We ran r²SCAN on O-site N (site 3 of 3) in cadmium magnesium oxide (CdMg4O5) (I-4m2) (10% N) and found that its cell spin magnetic moment is 1.001 μ_B and its maximum atom-resolved spin moment is 0.548 μ_B.

When indium telluride (InTe) (P-6m2) is calculated with PBE+D3(BJ), the cell volume per atom is 34.8 Å³ per atom. As measured, InTe (Fm-3m) has a volume of 29.22 Å³/atom (diffraction).

We ran GGA-PBEsol on Cd substituting for Zn (next to 4 Se) in MgZn3S2Se2 (P3m1) (1 in 12) and found that its cell parameter a is 3.946 Å, its lattice parameter c is 13.04 Å, its average of the 4 shortest interatomic distances from the doping site is 2.579 Å and its volume change per atom is 1.581 %.

We ran rigid-ion Morse (force field) on SnSiO4(110) surface (I41/amd) (9.3 Å film) and found that its specific surface energy is 2.13 J/m².

When Zn2SeTe (Pm) is calculated with GLLB-SC, the theoretical largest gap near EF is 1.823 eV and the theoretical occupied-unoccupied gap is 1.823 eV. In the lab, ZnSe0.5Te0.5 (alloy, F-43m) shows a band gap of 2.12 eV.

When C(111) surface (Fd-3m) (10.3 Å film, hydrogen-capped) is calculated with GGA-PBEsol, the surface energy γ relative to the bulk crystal and gas-phase H2 is -0.923 J/m².

We ran PET-OMat-S (machine-learned potential) on In2AlGaPAs3 (Pmm2) and found that its cell volume per atom is 25.7 Å³ per atom.

When chalcopyrite MgSiAs2(110) surface (I-42d) (8.4 Å film) is calculated with PBEsol+D3(BJ), the ionization energy is 5.18 eV.

We ran SevenNet-0 (machine-learned potential) on orthorhombic tridymite (SiO2) (C2221) and found that its cell volume per atom is 15.7 Å³ per atom. Measurements on it find a volume of 15.08 Å³/atom (diffraction).

We ran GGA-PBE on Ga6P2As3Sb (Cm) and found that its enthalpy of formation is -0.32 eV per atom.

When scandium titanium nitride (ScTiN2) (P3m1) is calculated with PET-OMAD-S (machine-learned potential), the enthalpy of formation is -2.04 eV per atom.

When the (010) surface plane of chromium zinc telluride (CrZn2Te3) (Imm2) (6.6 Å film) is calculated with GGA-PBE, the vacuum work function is 4.88 eV.

We ran GGA-PBEsol on rock salt KH and found that its cell parameter a is 5.604 Å, its theoretical density is 1.514 g cm⁻³, its avg. NN distance rNN is 2.802 Å and its shortest interatomic distance is 2.802 Å. Experimentally, it has a = 5.7 Å (B1) and a density of 1.43 g/cm³ (B1).

When intermetallic Hf3ZrAl12 (Amm2) is calculated with SevenNet-0 (machine-learned potential), the isotropic shear modulus μ (Hill approximation) is 28.81 GPa, the Young's modulus (Voigt–Reuss–Hill average) is 79.01 GPa, the highest zone-center phonon frequency of the computed cell is 310.2 1/cm, the formation energy referenced to the Fmmm phases of ZrAl3 and HfAl3 is 0.347 meV atom⁻¹, the Poisson's ratio (Voigt–Reuss–Hill average) is 0.371 and the vL (polycrystal) is 4.963 km/s.

When Te-site Cl (site 1 of 4) in TiPd2Te4Se2 (P3m1) (1 in 16) is calculated with PBE+D3(BJ), the cell parameter a is 3.833 Å, the lattice parameter c is 16.23 Å, the average of the 3 shortest interatomic distances from the doping site is 2.561 Å and the volume change per atom is -0.263 %.

When SnSiC2(11-20) surface (P3m1) (5.0 Å film) is calculated with GGA-PBE, the avg. NN distance rNN is 1.919 Å, the slab thickness d between the centres of the outermost atoms is 3.884 Å and the shortest interatomic distance is 1.683 Å.

We ran GGA-PBE on lead germanide (PbGe) (F-43m) and found that its cell parameter a is 6.439 Å.

We ran GGA-PBE on O-site Cl (site 5 of 5) in monoclinic Y2O3 (1 in 18) and found that its cell parameter a is 13.90 Å, its b is 3.599 Å, its lattice parameter c is 8.794 Å, its average of the 6 shortest interatomic distances from the doping site is 2.773 Å and its volume change per atom is 2.973 %.

When a neutral Ru vacancy (next to 2 Ge, 6 Ru and 5 Si) in Ru4GeSi3 (R3) (32-atom cell, from the pure elements) is calculated with PET-MAD-S 1.6 (machine-learned potential), the E_f is 1.42 eV.

When wurtzite ZnS(10-10) surface (P63mc) (13.3 Å film) is calculated with GGA-PBE, the specific surface energy is 0.38 J/m².

When a neutral P vacancy (next to 4 In) in indium gallium phosphide (In3GaP4) (P-4m2) (under +1.6% of biaxial strain in the (001) plane (on the ordered crystal's own axes), 32-atom cell) is calculated with GGA-PBE, the mean radial displacement of the defect's first coordination shell (positive outward) is -0.186 Å and the largest displacement magnitude among host-lattice atoms is 0.201 Å.

When Ga substituting for Ge in GeSi3 (R-3m) (1 in 8) is calculated with DFT-LDA (remark: doubtful: it includes the strain energy of another functional's geometry), the substitution energy E_sub is 0.49 eV.

We ran GGA-PBE on the (010) surface plane of indium gallium arsenide (In4GaAs5) (Imm2) (10.8 Å film) and found that its ionization energy is 4.86 eV.

We ran GGA-PBEsol on a neutral Br vacancy in CsVBr3 (P63/mmc) (30-atom cell, from the pure elements) (remark: not the ground state) and found that its E_f is 3.35 eV.